tetragonal GeSc2Se2Te2 [I-4m2], +1% biaxial strain parallel to (001); GGA-PBEsol; V/N 25.5 Å^3/atom
wurtzite ZnTe [P63mc], [0001] axis strained uniaxially by -2%; PET-OMat-S+D3(BJ) (machine-learned potential); V/N 27.9 Å^3/atom; vs experiment: unstrained ZnTe (P63mc): volume 27.59 Å³/atom (diffraction)
rhombohedral Ti7CN6 [R-3m], [0001] axis strained uniaxially by +2.4%; PET-OMat-S (machine-learned potential); V/N 9.8 Å^3/atom
Li2InCd [Fm-3m]; SevenNet-l3i5 (machine-learned potential); V/N 18.8 Å^3/atom